Compound	Symmetry	Case	observed	Theory	Result
tetragonal TlAlS2	I4/mcm, No. 140	-	-	SG4	formation energy -0.7 eV/atom
CsMgRhCl6	P312	-	-	N12-SX	theoretical smallest direct gap 3.761 eV
tetragonal InB4PSb4	I-4, No. 82	-	-	DFT (r2SCAN)	theoretical smallest direct gap 1.376 eV
rhombohedral InScO3	R3c, No. 161	-	-	DFT (LDA)	elastic constant C33 244.0 GPa; elastic constant C44 76.03 GPa; Poisson's ratio (Hill average) 0.327; longitudinal speed of sound in a polycrystal 7.020 km/s; transverse speed of sound in a polycrystal 3.559 km/s; elastic Debye temperature 522.5 K
GaAl2N3	I4/mmm	+1.6% biaxial strain in the (001) plane, other dimensions held	GaAl2N3 (alloy, P63mc): band gap = 4.87 eV (film, optical transmittance and reflectance)	DFT (PBEsol)	theoretical band gap 2.4 eV
hexagonal BaPdO3	P6_3mc, No. 186	-2.4% uniaxial strain along [11-20]	-	GW (G0W0 from HSE06)	theoretical band gap 3.8 eV
cubic TaPtAl	F-43m, No. 216	-	-	PET-OMat-S (machine-learned potential)	lowest optical phonon at the zone centre (negative if imaginary) 179.7 cm⁻¹
CaLaAu2	Fm-3m	-	-	DFT (r2SCAN)	phonon-limited resistivity at 300 K 22 μΩ cm